Computed values

We ran HSE on tetragonal intermetallic Sr2PdAg (space group P4/mmm) and found that its calculated VBM–CBM gap is 0.00 eV. When hexagonal KBrCl2 (space group P63/mmc) is calculated with M08-SO, the calculated VBM–CBM gap is 6.40 eV. We ran rSCAN on L12 Ni3Ge (space group Pm-3m) (-3% equibiaxial strain in (111)) and found that its calculated VBM–CBM gap is 0.00 eV. When rhombohedral lead bismuth hafnium oxide (PbBi2HfO6) (space group R3) is calculated with GGA-PBEsol, the calculated VBM–CBM gap is 2.18 eV. When tetragonal copper indium gallium telluride (Cu2InGaTe4) (space group I-4) is calculated with DD-PBE0, the calculated VBM–CBM gap is 0.76 eV. As measured, Cu2InGaTe4 (alloy, I-42d) has a band gap of 1.27 eV (film, optical absorption). When Cu3As2O8 (space group P-1) is calculated with r2SCAN+rVV10 (remark: not the ground state), the calculated VBM–CBM gap is 0.87 eV. We ran GFN1-xTB (tight binding) on triclinic W2Mo2SeS7 (space group P1) (remark: doubtful: it relaxed to a cell whose proportions differ from the given one's by over 8%) and found that its calculated VBM–CBM gap is 1.45 eV. When FeB-type TiSi (space group Pnma) is calculated with r2SCAN+D3(BJ)-ATM, the calculated VBM–CBM gap is 0.00 eV. As measured, TiSi (Pnma) has a band gap of 0 eV (metallic, no gap).